{"compound": "Mg2YPd", "space_group": "No. 63", "method": "PBEsol", "mean atomic volume [Å³/atom]": 21}
{"compound": "Ag2GeSeTe2", "space_group": "No. 36", "method": "evGW0@r2SCAN", "calculated band-gap energy [eV]": 0.6}
{"compound": "PdTeSe", "space_group": "P21/m", "system": "neutral Se interstitial, 48-atom cell, from the pure elements", "method": "PBEsol", "formation energy E_f [eV]": 1.7}
{"compound": "La2Se3S", "space_group": "Imm2", "method": "PBEsol", "remark": "doubtful", "conduction-band effective mass [mₑ]": 0.64}
{"compound": "K2Li2RhO4", "space_group": "C2/m", "method": "HSE06", "remark": "doubtful", "calculated maximum gap around the Fermi energy [eV]": 1.199}
{"compound": "SrCuTaS4", "space_group": "No. 11", "system": "(100) surface plane, 11.1 Å film", "method": "HSE06", "calculated band-gap energy [eV]": 0.5}
{"compound": "Nb4Mo", "space_group": "No. 87", "system": "(110) surface plane, 20.6 Å film", "method": "PBEsol", "γ_surf [J m-2]": 2.7}
{"compound": "CsAuSe2S", "space_group": "No. 15", "method": "PET-OMat-S (machine-learned potential)", "mean atomic volume [Å³/atom]": 34}
{"compound": "Co3Si", "space_group": "No. 194", "system": "Mn incorporated on the Co sublattice, 1 in 18", "method": "PBEsol", "mean density of states in a window of roughly ±0.4 eV centred on EF [states/eV per atom]": 1.270, "spin polarisation in the vicinity of the Fermi level [%]": -0.07, "M_tot per cell [μB]": 2.8, "largest atomic spin magnetic moment [μB]": 2.022}
{"compound": "CdAl2S3Se", "space_group": "No. 1", "system": "neutral antisite Cd on the Al sublattice (site 1 of 2), 35-atom cell", "method": "r2SCAN", "M_tot per cell [μB]": 1, "largest atomic spin magnetic moment [μB]": 0.163}
{"compound": "Al6AsSb5", "space_group": "No. 8", "system": "neutral vacant Al site (site 1 of 6), 48-atom cell, from the pure elements", "method": "LDA", "remark": "doubtful: it includes the strain energy of another functional's geometry", "formation energy E_f [eV]": 2.6}
{"compound": "Cu2FeAlO4", "space_group": "No. 164", "method": "HSE06", "calculated band-gap energy [eV]": 1.6}
{"compound": "CrNi7", "space_group": "No. 225", "system": "Pd incorporated on the Ni sublattice (next to 12 Ni), 1 in 28", "method": "r2SCAN+rVV10", "remark": "doubtful: it includes the strain energy of another functional's geometry", "ΔE_sub [eV]": 0.2}
{"compound": "RuSnPb", "space_group": "No. 46", "method": "BLYP", "mean atomic volume [Å³/atom]": 23}
{"compound": "Ta2Se", "space_group": "P4/nmm", "method": "optPBE-vdW", "mean density of states in a window of roughly ±0.4 eV centred on EF [states/eV per atom]": 0.613}
{"compound": "ordered LiAl0.5Ga0.5Te2", "space_group": "No. 7", "method": "PET-OMat-S (machine-learned potential)", "mean atomic volume [Å³/atom]": 31}
{"compound": "MgV5Ru6", "system": "(001) slab, about 13 Å thick ({110} on the underlying cubic axes), with Os for the outermost Ru", "method": "rev-vdW-DF2", "mean density of states in a window of roughly ±0.2 eV centred on EF [states/eV per atom]": 0.857}
{"compound": "rock-salt TaC", "space_group": "No. 225", "system": "Al incorporated on the Ta sublattice, 3.7% Al", "method": "PBEsol", "mean density of states in a window of roughly ±0.4 eV centred on EF [states/eV per atom]": 0.293}
{"compound": "chalcopyrite MgSiP2", "system": "Ge incorporated on the P sublattice, 1 in 20", "method": "DD-r2SCANH", "calculated maximum gap around the Fermi energy [eV]": 1.398, "calculated energy of the lowest unoccupied state relative to the highest occupied state [eV]": 1.398, "M_tot per cell [μB]": 1, "largest atomic spin magnetic moment [μB]": 0.261, "experimental value": "undoped MgSiP2 (I-42d): band gap 2.2 eV"}
{"compound": "SrSbAsO6", "space_group": "No. 149", "method": "PBEsol", "conduction-band effective mass [mₑ]": 0.42}
{"compound": "ordered Sn0.5Ge0.5", "space_group": "No. 12", "method": "PBEsol", "mean atomic volume [Å³/atom]": 28}
{"compound": "SrMgH4", "space_group": "Cmc21", "system": "(010) surface, 13.3 Å film", "method": "PBEsol", "γ_surf [J m-2]": 0.4}
{"compound": "Sr5AgZn4", "space_group": "No. 123", "system": "(101) surface plane, 3.7 Å film", "method": "HISS", "calculated band-gap energy [eV]": 0.0}
{"compound": "NbNiB2", "space_group": "No. 62", "system": "(001) surface plane, 4.1 Å film", "method": "r2SCAN+rVV10", "work function Φ [eV]": 4.9}